With r2SCAN with independent particles and HSE06's gap, where absorption reaches 1 per μm, we obtain for calcite-type GaBO₃ [R3̄c, #167] (on the r2SCAN structure) a calculated Eg^opt of 6.28 eV.

In experiments on Bi12GeO20 (I23), the band gap is 3.2 eV. With r2SCAN with independent particles and HSE06's gap, where absorption reaches 1 per μm, we obtain for Bi12GeO20 [I23] (on the r2SCAN structure) (remark: by direct transitions alone, 0.36 eV above the indirect gap) a calculated Eg^opt of 3.98 eV.